Computed values

Ge3Si (R3m), P substituting for Si, 1 in 7
functional: PBEsol
lattice constant a: 3.986 Å
lattice constant c: 19.47 Å
mean dopant-site bond length (CN = 4): 2.431 Å
relative change in volume per atom: 0.656 %

thiospinel cobalt(II,III) sulfide, Se at the S position, 12.5% Se
functional: PBE
lattice constant a: 9.352 Å
mean dopant-site bond length (CN = 4): 2.358 Å
relative change in volume per atom: 1.925 %

YInSc2AlGaN6 (C2, monoclinic)
functional: PBE
lattice constant a: 5.592 Å
cell length b: 9.556 Å
lattice constant c: 5.597 Å
mass per unit volume: 5.643 g/cm3
avg. NN distance rNN: 2.163 Å
average distance from Al to its 6 nearest neighbors: 2.158 Å

CoCuSn2 (P-3m1)
functional: PBEsol
lattice constant a: 3.974 Å
lattice constant c: 5.043 Å
mass per unit volume: 8.666 g/cm3
avg. NN distance rNN: 2.545 Å
smallest interatomic separation: 2.522 Å

ZnSnPAs (P3m1, trigonal)
functional: PBEsol
lattice constant a: 4.033 Å
lattice constant c: 6.704 Å

theta-aluminium oxide
functional: PBE
lattice constant a: 11.97 Å
cell length b: 2.950 Å
lattice constant c: 5.689 Å
mass per unit volume: 3.475 g/cm3
avg. NN distance rNN: 1.810 Å
β angle of the conventional unit cell: 104.0 degrees
measured: a = 11.795, b = 2.91, c = 5.621 Å (powder, diffraction structure refinement, on the paper's own axes), density = 3600 kg/m³ (θ, approximate value)

ilmenite zinc tin trioxide
functional: PBEsol
lattice constant a: 5.315 Å
lattice constant c: 14.04 Å
measured: a = 5.284, c = 14.091 Å (ilmenite, powder X-ray diffraction)

CuPt-ordered Al0.5Ga0.5As (R3m, rhombohedral)
functional: PBEsol
lattice constant a: 4.023 Å
lattice constant c: 19.70 Å
mass per unit volume: 4.450 g/cm3
avg. NN distance rNN: 2.461 Å
smallest interatomic separation: 2.459 Å

Li3In (I4/mmm)
functional: r²SCAN
lattice constant a: 4.195 Å
lattice constant c: 8.332 Å

BiSb (R3m)
functional: PBEsol
lattice constant a: 4.431 Å
lattice constant c: 11.31 Å
mass per unit volume: 8.569 g/cm3
avg. NN distance rNN: 3.002 Å
smallest interatomic separation: 3.002 Å
measured: BiSb (R-3m): density = 8.392 g/cm³ (284.15 K, specific gravity of Bi-Sb alloy)

HgCd2STe2 (P3m1, trigonal), I at the Te position (next to 1 Cd and 3 Hg), 1 in 8
functional: r²SCAN
lattice constant a: 4.500 Å
lattice constant c: 11.12 Å
mean dopant-site bond length (CN = 4): 3.109 Å
relative change in volume per atom: 1.876 %

In2PSb (R3m), Ge substituting for In (next to 3 P and 1 Sb), 1 in 14
functional: PBE
lattice constant a: 4.454 Å
lattice constant c: 21.74 Å
mean dopant-site bond length (CN = 4): 2.613 Å
relative change in volume per atom: -0.521 %